Formula  Symmetry  Case  Theory  Remark  Result  experimental value
tetragonal AuLa₂O₂  I4/mmm, No. 139  -  DFT-PBEsol  -  atomic volume 20.5 Å3/atom  -
rock-salt LaSe  -  -  PET-OMAD-S (machine-learned potential)  -  G_Hill 18.89 GPa; VRH-averaged elastic modulus E 52.79 GPa; c11 181.2 GPa; c12 37.69 GPa; c44 4.12 GPa; Poisson's ratio (Hill) 0.397  -
PbSi3Ge8  P1  -  DFT-PBEsol  -  bulk modulus 66 GPa  -
alpha-PbO2-type GeO₂  -  -  SG4  -  atomic volume 9.2 Å3/atom  GeO2 (P42/mnm): volume = 9.20 Å³/atom (diffraction)
orthorhombic PtGe  Imm2, No. 44  -  hybrid DFT (HSE06)  -  calculated band gap 0.00 eV  PtGe (B31, Pnma): band gap = 0 eV (a metal, no gap)
cubic IrBaLiH₆  F4̄3m, No. 216  -  DD-RSH-CAM  -  calculated lowest direct bandgap 5.972 eV  -
hexagonal InPt₅  P6̄2m, No. 189  ε_biax = -0.8% in the (0001) plane  PET-OMat-S (machine-learned potential)  without LO-TO splitting  maximum zone-center phonon frequency (no LO-TO splitting) 169 cm⁻¹  -
LaRu2Si2N  I4/mmm  +3% uniaxial strain along [110], other dimensions held  DFT (r2SCAN)  -  min. optical phonon freq. at Γ (imag. as negative) 23.93 cm⁻¹  -
hexagonal AgLaO₂  P6₃/mmc, No. 194  -  DFT-PBEsol  -  atomic volume 18.9 Å3/atom  -
tetragonal GaP  P4₂/mnm, No. 136  -  DD-r2SCANH  -  calculated lowest direct bandgap 2.162 eV  GaP (F-43m): smallest direct gap = 2.76 eV (E0 transition)
trigonal SnSe  P3m1, No. 156  ε_biax = -2.4% in the (0001) plane  hybrid DFT (HSE06)  doubtful  calculated band gap 0.59 eV  unstrained SnSe (orthorhombic GeS type, Pnma): band gap = 0.9 eV
triclinic H₂GaBr₅  P1, No. 1  -  rev-vdW-DF2  doubtful: it includes the strain energy of another functional's geometry  formation enthalpy -0.69 eV atom⁻¹  -
trigonal AlPSiS  P3m1, No. 156  -  rev-vdW-DF2  without LO-TO splitting  maximum zone-center phonon frequency (no LO-TO splitting) 518 cm⁻¹  -
tetragonal Ag₅Zr  P4/mmm, No. 123  -  hybrid DFT (HSE06)  doubtful: it includes the strain energy of another functional's geometry  formation enthalpy 0.03 eV atom⁻¹  -
Ca3Cu2Ga  P4/mmm  -  DFT-PBEsol  -  c33 67.95 GPa; c44 29.64 GPa; Poisson's ratio (Hill) 0.259; aggregate compressional wave velocity VP 4.347 km/s; vt (polycrystal) 2.480 km/s; elastic-constant Debye temperature TD 292.8 K  -
La3YB4S12  Pm  -  vdW-DF2  doubtful: it includes the strain energy of another functional's geometry  formation enthalpy -1.39 eV atom⁻¹  -
Y3ZrO  Pm-3m  -  DFT (r2SCAN)  -  unit-cell edge length a 4.844 angstrom; mass density 5.463 g/cm3; average nearest-neighbor distance 2.623 angstrom  -
LuCoC2  Amm2  +2.25% shear strain between [001] and [010]  r2SCAN+SOC  -  density of states N(E) averaged over approximately EF ± 0.2 eV 0.360 states/eV per atom; elastic strain energy 2.672 meV atom⁻¹; shear stress 3.393 GPa  -
tetragonal HgPd₃  I4/mmm, No. 139  -  HSE12s  -  density of states N(E) averaged over approximately EF ± 0.2 eV 0.328 states/eV per atom; average vF 4.819 10⁵ m/s  -
tetragonal InAgSe₂  -  -  DFT (r2SCAN)  without LO-TO splitting  maximum zone-center phonon frequency (no LO-TO splitting) 207 cm⁻¹  highest zone-centre phonon = 219 cm⁻¹ (single crystal, polarised far-infrared reflectivity at room temperature)
tetragonal GaAgTi  P4/nmm, No. 129  -  DFT-PBEsol  -  in-plane ρλ product 11.33 10⁻¹⁶ Ω m²; ρ0λ along c 21.57 10⁻¹⁶ Ω m²; Poisson's ratio (Hill) 0.352; aggregate compressional wave velocity VP 4.714 km/s; vt (polycrystal) 2.255 km/s; elastic-constant Debye temperature TD 299.8 K  -
tetragonal AgY₂In  P4/mmm, No. 123  -  DFT (r2SCAN)  -  min. optical phonon freq. at Γ (imag. as negative) 84.38 cm⁻¹  -
cubic MgCaSi  F4̄3m, No. 216  -  DD-r2SCANH  -  calculated band gap 1.19 eV  MgCaSi (Pnma): band gap = 0.26 eV (photoemission)
tetragonal Ru₆NbTi  P4/mmm, No. 123  -  DFT-PBEsol  -  mass density 11.06 g/cm3; average nearest-neighbor distance 2.692 angstrom; unit-cell edge length a 3.835 angstrom; length of lattice vector c 7.626 angstrom; avg. NN distance at the Nb site (12 neighbors) 2.719 angstrom  -